Formula  Symmetry  Case  Functional  Remark  Theoretical band gap [eV]  expt.
gamma-AlH3  -  -4.5% biaxial strain parallel to (010), zero out-of-plane strain  GGA-PBE  -  3.31  unstrained AlH3 (R-3c): optical gap = 3.72 eV (powder, UV-vis diffuse reflectance absorption edge)
CdSn5S6  Pm  under biaxial strain of -0.75% in the (010) plane  LDA  -  0.54  -
Chevrel-phase Mo6AgS8  -  -  MS2  -  0.00  band gap = 0 eV (Chevrel, a metal, no gap)
Sc2YInN4  Pmm2  -  HSE  -  1.80  -
NbMnB4  Pmmm  -  GGA-PBE  -  0.00  -
SnSi3Ge4  P-43m  under biaxial strain of -2% in the (001) plane  HSE06@PBE  -  0.60  -
Fe3Ni3O8  Imm2  -  GGA-PBEsol  doubtful  0.00  -
GaLu3O6  R3  -  PBE0  -  6.53  -
Ta2O5  I4/mmm  at 7.5 GPa  HSE06@PBE  -  3.61  Ta2O5 (Amm2) at ambient pressure: band gap = 4.0 eV (powder, diffuse reflectance)
Zn2SnGeN4  Pc  ε_[001] = -0.75%, uniaxial  HSE06@PBE  -  1.87  -
Sn5Si  P-3m1  -  r²SCAN  -  0.00  -
Sr2LaTaO6  R-3  -  AM05  -  3.71  -
Sn2VSe6  -  sheet  LDA  -  0.00  -
GaScN2  P-4m2  -  GGA-PBE  -  1.85  -
Li2SnWO6  P4/m  at 2.5 GPa  GGA-PBE  -  2.18  -
paraelectric LiTaO3  -  -  HSE  -  4.83  LiTaO3 (R3c): band gap = 4.7 eV